Simulation summary

Calculations on Tm5Pd2Cd (space group I4/mcm) with r2SCAN yield an atomic volume of 24.4 Å^3/atom.
Calculations on F2Hg3S2 (space group I2_13) with r²SCAN+rVV10 yield an atomic volume of 18.9 Å^3/atom. Experimentally, it has a volume of 19.26 Å³/atom (diffraction).
With r2SCAN, we obtain for brannerite-type ZnV2O6 (space group C2/m) an atomic volume of 11.1 Å^3/atom. In the lab, ZnV2O6 (C2) shows a volume of 11.07 Å³/atom (diffraction).
Calculations on ZrTi2Ga (space group Cmcm) with r2SCAN yield an atomic volume of 18.4 Å^3/atom.